## trigonal strontium niobium sulfide SrNb2S6 in P-31m, trigonal
DFT-HSE06 results
onset of strong absorption (10 per μm): 1.954 eV
reflectance at 589 nm: 37.27 %
refractive index at 589 nm: 3.841
extinction coefficient at 589 nm: 1.029
refractive index at 193 nm: 1.604
extinction coefficient at 193 nm: 1.735

## NbRu4Al3 in Cmmm
DFT-PBEsol results
density of states within about 0.2 eV of the Fermi level: 0.474 states/eV per atom
shear modulus (Hill average): 116.7 GPa
Young's modulus (Hill average): 299.9 GPa
Poisson's ratio (Hill average): 0.285
longitudinal speed of sound in a polycrystal: 6.669 km/s
transverse speed of sound in a polycrystal: 3.659 km/s

## Ni5Al in P4/mmm
PET-OMat-S (machine-learned potential) results
volume: 11.2 Å³ per atom

## trigonal GeSi5 in P3m1, trigonal
PET-OMat-S (machine-learned potential) results
energy of formation: 0.02 eV per atom

## orthorhombic Sc2ZrNiCu2Al3 in Amm2, orthorhombic, (100) in-plane biaxial strain of +2.25%
DFT-HSE06 results
calculated band gap: 0.00 eV

## cubic intermetallic YZnAl4 in F-43m, cubic
SevenNet-0 (machine-learned potential) results
lowest optical phonon at the zone centre (negative if imaginary): 15.33 cm⁻¹

## trigonal intermetallic Zr4Nb5 in P-3m1, trigonal, at the lattice parameters of Ta4Nb5
DFT-r2SCAN results
mean distance to the nearest neighbour: 2.788 Å
mean distance from the Zr site to its 8 nearest neighbours: 2.879 Å

## tetragonal intermetallic TaTiPt2 in P4/mmm, tetragonal
DFT-HSE06 results
density of states within about 0.2 eV of the Fermi level: 0.760 states/eV per atom
mean Fermi velocity: 6.057 10⁵ m/s

## CsCl-type VRu
DFT-r2SCAN results
lattice constant a: 2.986 Å
density: 9.479 g/cm³
mean distance to the nearest neighbour: 2.586 Å
shortest distance from V to its first shell of neighbours: 2.586 Å
longest distance from V to its first shell of neighbours: 2.586 Å
expt.: a = 3.003 Å (polycrystal, X-ray diffraction)

## rhombohedral HfNb3C3Si in R3m, rhombohedral
DFT-HSE06 results
volume: 12.9 Å³ per atom

## trigonal yttrium manganese oxide YMn2O6 in P-31m, trigonal
DFT (LDA) results
density of states within about 0.2 eV of the Fermi level: 0.556 states/eV per atom
spin polarisation near the Fermi level: 100 %
largest spin moment on one atom: 2.077 μB

## tetragonal indium tin antimonide InSnSb in I4mm, tetragonal
DFT-r2SCAN results
volume: 28.0 Å³ per atom

## orthorhombic intermetallic V3Al in Cmcm, orthorhombic
HISS+SOC results
volume: 13.4 Å³ per atom

## rhombohedral intermetallic TaRh in R-3m, rhombohedral
DFT-HSE06 results
volume: 15.9 Å³ per atom

## trigonal intermetallic Pt2PdNi3 in P3m1, trigonal
DFT (LDA) results
net moment: 0.49 μB per atom

## monoclinic sodium scandium titanium oxide Na2ScTiO4 in P2/m, monoclinic, ε_biax = +2.4% in the (001) plane, all other strains zero
DFT-HSE06 results
calculated band gap: 2.29 eV